Within PET-MAD-S 1.6+D3(BJ) (machine-learned potential), C<sub>5</sub>H<sub>13</sub>Cl<sub>3</sub>N<sub>2</sub>Zn (P2<sub>1</sub>) (at 6 GPa) is found to have a mean atomic volume of 8.6 Å^3/atom. Experimentally, C5H13Cl3N2Zn (P21) at ambient pressure has a volume of 11.21 Å³/atom (293 K, diffraction).
SrAsF (Cmcm) was studied in PBEsol+D3(BJ) (remark: doubtful: it includes the strain energy of another functional's geometry), where its ΔH<sub>f</sub> equals -2.37 eV per atom.
Within HSE06+D3(BJ), C28H24N2O4S4 (P-1) (remark: doubtful: the cell isn't fully relaxed) is found to have a mean atomic volume of 10.2 Å^3/atom. Experimentally, it has a volume of 10.78 Å³/atom (296 K, diffraction).
PdNb<sub>2</sub>S<sub>6</sub> (C2/m) (+1.2% biaxial strain in the (010) plane) was studied in vdW-DF2, where its mean atomic volume equals 22.3 Å^3/atom.
V<sub>2</sub>PdSi<sub>2</sub> (P4/mbm) (-2.25% biaxial strain in the (001) plane, other dimensions held) was studied in r2SCAN (remark: doubtful), where its total energy per atom referenced to zero strain equals 21.45 meV atom⁻¹.
Within PBEsol+DMFT, HfNb<sub>3</sub>O<sub>6</sub> (R-3) is found to have a largest long-lived d-shell local moment in the paramagnetic state of 0.000 μB and a largest equal-time local magnetic moment of any d shell of 1.516 μB.
Within GW (G0W0@HSE06), ScGe<sub>2</sub>SbTe<sub>5</sub> (P3m1) (at 3 GPa) (remark: doubtful) is found to have a calculated bandgap of 0.42 eV.
CaC2 (P-1) was studied in PBEsol, where its cell parameter a equals 3.833 angstrom, its b equals 3.842 angstrom, its unit-cell parameter c equals 3.949 angstrom, its volumetric mass density equals 2.291 g/cm^3 and its avg. NN distance r<sub>NN</sub> equals 1.691 angstrom. As measured, CaC2 (triclinic) has a density of 2.2 g/cm³ (pycnometric).
In<sub>3</sub>Te<sub>4</sub> (R-3m) (-3% uniaxial strain along [0001]) was studied in r²SCAN+D3(BJ), where its calculated bandgap equals 0.00 eV.
C<sub>16</sub>H<sub>12</sub>N<sub>2</sub>O<sub>8</sub>PtS<sub>4</sub> (P-1) (at 8 GPa) was studied in HSE06+D3(BJ), where its effective mass of electrons equals 1.00 m_0.
Within HSE06, K<sub>2</sub>LiBi (Cmcm) is found to have a ΔH<sub>f</sub> of -0.50 eV per atom.
CuAuNiSn<sub>2</sub> (P3m1) was studied in HSE06, where its elastic stiffness c33 equals 209.7 GPa, its elastic stiffness c44 equals 35.78 GPa, its ν (Hill average) equals 0.338, its longitudinal wave velocity of the polycrystalline aggregate equals 3.938 km s⁻¹, its transverse elastic wave velocity in the polycrystal equals 1.950 km s⁻¹ and its Debye temperature Θ<sub>D</sub> from the average sound velocity equals 250.4 K.
CH<sub>7</sub>N<sub>7</sub>O<sub>4</sub> (Pc) (at 4 GPa) was studied in HSE06+D3(BJ), where its calculated min. direct gap equals 3.501 eV.
Within MACE-MPA-0 (machine-learned potential), PbGe<sub>3</sub>S<sub>2</sub>Te<sub>2</sub> (R-3m) is found to have a mean atomic volume of 25.4 Å^3/atom.
bcc elemental iron (+2% biaxial strain in the (110) plane) was studied in r2SCAN, where its net magnetic moment μ equals 2.66 μ_B/atom. In experiments on unstrained Fe (Im-3m), the saturation moment per atom is 2.22 μB (from saturation magnetisation).
Within PBEsol, TlInCuCl<sub>2</sub>Br<sub>2</sub> (Cmcm) is found to have a mean atomic volume of 25.2 Å^3/atom.